DFT results

At the DFT-PBEsol level, zinc-blende ZnSe (F4̄3m, no. 216) (external pressure of 2 GPa) shows a directionally averaged lattice thermal conductivity κL at 300 K of 22.04 W m⁻¹ K⁻¹ and an isotropic average of the lattice thermal conductivity tensor at 300 K in the absence of isotopic disorder of 23.37 W m⁻¹ K⁻¹. In the lab, ZnSe (F-43m) at ambient pressure shows a thermal conductivity of 0.19 W/(cm K), or 19 W/(m K) (298 K).
At the PET-OMAD-S (machine-learned potential) level, AlGaP₂ (P4̄m2, no. 115) shows a directionally averaged lattice thermal conductivity κL at 300 K of 41.98 W m⁻¹ K⁻¹, a κL (⊥ c, 300 K) of 44.50 W m⁻¹ K⁻¹, a c-axis κ_lat at 300 K of 36.95 W m⁻¹ K⁻¹ and an isotropic average of the lattice thermal conductivity tensor at 300 K in the absence of isotopic disorder of 42.92 W m⁻¹ K⁻¹.
According to PET-OMat-S (machine-learned potential), LiBGeO₄ (I4̄, no. 82) (biaxial ε∥ = +0.8%, (001) plane) has a directionally averaged lattice thermal conductivity κL at 300 K of 16.17 W m⁻¹ K⁻¹, a κL (⊥ c, 300 K) of 16.20 W m⁻¹ K⁻¹, a c-axis κ_lat at 300 K of 16.11 W m⁻¹ K⁻¹ and an isotropic average of the lattice thermal conductivity tensor at 300 K in the absence of isotopic disorder of 16.78 W m⁻¹ K⁻¹.
According to PET-MAD-S 1.6 (machine-learned potential), quartz (silicon(IV) oxide) (P3₁21, no. 152) (uniaxial strain ε = +3.6% along [0001]) has a directionally averaged lattice thermal conductivity κL at 300 K of 5.497 W m⁻¹ K⁻¹, a κL (⊥ c, 300 K) of 4.273 W m⁻¹ K⁻¹, a c-axis κ_lat at 300 K of 7.945 W m⁻¹ K⁻¹ and an isotropic average of the lattice thermal conductivity tensor at 300 K in the absence of isotopic disorder of 5.509 W m⁻¹ K⁻¹. When unstrained SiO2 (quartz, P3121) is measured, the thermal conductivity is 7.6 W/(m K) (293 K), the thermal conductivity is 7.24 W/(m K) (single crystal, in the basal plane, 273 K) and the thermal conductivity is 12 W/(m K) (along c, normal conditions).
According to PET-OMAD-S (machine-learned potential), B3N2As (I-4m2) has a directionally averaged lattice thermal conductivity κL at 300 K of 109.0 W m⁻¹ K⁻¹, a κL (⊥ c, 300 K) of 136.6 W m⁻¹ K⁻¹ and an isotropic average of the lattice thermal conductivity tensor at 300 K in the absence of isotopic disorder of 115.1 W m⁻¹ K⁻¹.
At the PET-OMat-S (machine-learned potential) level, O3-NaScO2 (R-3m) (at 8 GPa) (remark: doubtful) shows a directionally averaged lattice thermal conductivity κL at 300 K of 16.68 W m⁻¹ K⁻¹, a κL (⊥ c, 300 K) of 20.66 W m⁻¹ K⁻¹, a c-axis κ_lat at 300 K of 8.714 W m⁻¹ K⁻¹ and an isotropic average of the lattice thermal conductivity tensor at 300 K in the absence of isotopic disorder of 16.68 W m⁻¹ K⁻¹.
At the PET-OMat-S+D3(BJ) (machine-learned potential) level, MgS (P63mc) shows a directionally averaged lattice thermal conductivity κL at 300 K of 21.52 W m⁻¹ K⁻¹, a κL (⊥ c, 300 K) of 22.18 W m⁻¹ K⁻¹, a c-axis κ_lat at 300 K of 20.21 W m⁻¹ K⁻¹ and an isotropic average of the lattice thermal conductivity tensor at 300 K in the absence of isotopic disorder of 22.38 W m⁻¹ K⁻¹.
According to PET-OMat-S (machine-learned potential), cubic gallium monophosphide has a directionally averaged lattice thermal conductivity κL at 300 K of 96.73 W m⁻¹ K⁻¹ and an isotropic average of the lattice thermal conductivity tensor at 300 K in the absence of isotopic disorder of 106.3 W m⁻¹ K⁻¹. When GaP (F-43m) is measured, the thermal conductivity is 77 W/(m K) (300 K, handbook value).
At the PET-OMAD-S+D3(BJ) (machine-learned potential) level, hexagonal lanthanum oxysulphide (biaxial ε∥ = +1.5%, (0001) plane) shows a directionally averaged lattice thermal conductivity κL at 300 K of 6.105 W m⁻¹ K⁻¹, a κL (⊥ c, 300 K) of 7.162 W m⁻¹ K⁻¹, a c-axis κ_lat at 300 K of 3.993 W m⁻¹ K⁻¹ and an isotropic average of the lattice thermal conductivity tensor at 300 K in the absence of isotopic disorder of 6.116 W m⁻¹ K⁻¹. In experiments on unstrained La2O2S (hexagonal, P-3m1), the thermal conductivity is 0.05 W/(cm K) (single crystal).
According to PET-OMat-S (machine-learned potential), cubic diamond (carbon) (external pressure of 8 GPa) has a directionally averaged lattice thermal conductivity κL at 300 K of 2371 W m⁻¹ K⁻¹ and an isotropic average of the lattice thermal conductivity tensor at 300 K in the absence of isotopic disorder of 3316 W m⁻¹ K⁻¹. Experiment gives C (diamond, Fd-3m) at ambient pressure a thermal conductivity of 21 W/(cm K).
At the DFT-PBEsol level, ZnO (F-43m) shows a directionally averaged lattice thermal conductivity κL at 300 K of 53.35 W m⁻¹ K⁻¹ and an isotropic average of the lattice thermal conductivity tensor at 300 K in the absence of isotopic disorder of 59.93 W m⁻¹ K⁻¹. Measurements on ZnO (P63mc) find a thermal conductivity of 0.6 W/(cm K), or 60 W/(m K).
According to PET-OMat-S (machine-learned potential), T2-MgAl₂C₂ (P3̄m1, no. 164) has a directionally averaged lattice thermal conductivity κL at 300 K of 17.59 W m⁻¹ K⁻¹, a κL (⊥ c, 300 K) of 19.27 W m⁻¹ K⁻¹, a c-axis κ_lat at 300 K of 14.24 W m⁻¹ K⁻¹ and an isotropic average of the lattice thermal conductivity tensor at 300 K in the absence of isotopic disorder of 18.10 W m⁻¹ K⁻¹.
According to PET-OMat-S (machine-learned potential), NaLi₇Se₄ (P4̄3m, no. 215) has a directionally averaged lattice thermal conductivity κL at 300 K of 3.307 W m⁻¹ K⁻¹ and an isotropic average of the lattice thermal conductivity tensor at 300 K in the absence of isotopic disorder of 3.366 W m⁻¹ K⁻¹.
At the PET-MAD-S 1.6+D3(BJ) (machine-learned potential) level, GeSnC₂ (P4̄m2, no. 115) shows a directionally averaged lattice thermal conductivity κL at 300 K of 110.0 W m⁻¹ K⁻¹, a κL (⊥ c, 300 K) of 118.4 W m⁻¹ K⁻¹, a c-axis κ_lat at 300 K of 93.36 W m⁻¹ K⁻¹ and an isotropic average of the lattice thermal conductivity tensor at 300 K in the absence of isotopic disorder of 215.5 W m⁻¹ K⁻¹.
At the PET-MAD-S 1.6 (machine-learned potential) level, zinc-blende boron monophosphide (F4̄3m, no. 216) (external pressure of 4 GPa) shows a directionally averaged lattice thermal conductivity κL at 300 K of 507.7 W m⁻¹ K⁻¹ and an isotropic average of the lattice thermal conductivity tensor at 300 K in the absence of isotopic disorder of 562.5 W m⁻¹ K⁻¹. In experiments on BP (cubic, F-43m) at ambient pressure, the thermal conductivity is 500 W/(m K) (298 K).
According to PET-MAD-S 1.6 (machine-learned potential), LaYO3 (P3m1) (at 6 GPa) has a directionally averaged lattice thermal conductivity κL at 300 K of 5.892 W m⁻¹ K⁻¹, a κL (⊥ c, 300 K) of 5.932 W m⁻¹ K⁻¹, a c-axis κ_lat at 300 K of 5.812 W m⁻¹ K⁻¹ and an isotropic average of the lattice thermal conductivity tensor at 300 K in the absence of isotopic disorder of 5.894 W m⁻¹ K⁻¹.